Simulation summary

Crystal & Space group & System & Functional & Remark & Atomic volume [A^3/atom] & experiment \\
\hline
cubic ordered Sn0.5Si0.5O2 & F-43m & - & rigid-ion Morse (force field) & - & 22.5 & - \\
orthorhombic niobium titanium silicide NbTi3Si4 & Pmmm & +1.5% equibiaxial strain in (100) & PET-MAD-S 1.6 (machine-learned potential) & - & 15.1 & - \\
trigonal hafnium niobium nitride HfNb2N3 & P-3m1 & at 7.5 GPa & DFT-r2SCAN & - & 10.7 & - \\
GeSi3 & P3m1 & - & DFT (LDA) & - & 20.3 & - \\
rhombohedral CoNi2Cu2 intermetallic & R3m & -0.75% equibiaxial strain in (0001) & EAM (force field) & - & 11.2 & - \\
trigonal tungsten molybdenum chromium nitride WMo2CrN4 & P3m1 & -0.5% equibiaxial strain in (0001) & DFT-PBE & doubtful & 9.6 & - \\
monoclinic ordered Sn0.25Si0.25Ge0.5 & Pm & uniaxial strain ε = +2% along [001] & PET-OMAD-S (machine-learned potential) & - & 24.8 & - \\
trigonal lanthanum yttrium oxide LaYO3 & P3m1 & uniaxial strain ε = +1% along [11-20] & PET-OMAD-S+D3(BJ) (machine-learned potential) & - & 14.6 & - \\
TiNiSi2 & P4/mmm & +2% biaxial strain in the (001) plane & DFT-PBEsol & - & 12.8 & - \\
hexagonal ordered TiSe0.5S0.5 & P-6m2 & - & PET-MAD-S 1.6 (machine-learned potential) & - & 16.0 & - \\
ScCoTe & P-43m & - & SevenNet-l3i5 (machine-learned potential) & - & 19.6 & - \\
tetragonal tantalum vanadium carbide TaVC2 & P4/mmm & - & DFT-r2SCAN & - & 10.2 & - \\
orthorhombic magnesium vanadium chromium oxide MgVCrO4 & Imma & - & PET-OMat-S (machine-learned potential) & - & 11.1 & - \\
orthorhombic silver sulfide Ag2S & Cmcm & -1% equibiaxial strain in (001) & DFT-PBEsol & - & 19.3 & unstrained Ag2S (P21/c): volume = 18.90 Å³/atom (diffraction) \\
Hg2SSe & Pmc21 & - & PET-OMat-S (machine-learned potential) & - & 28.9 & - \\
tetragonal cadmium tin oxide CdSnO2 & P4mm & - & r²SCAN+D3(BJ) & - & 16.7 & - \\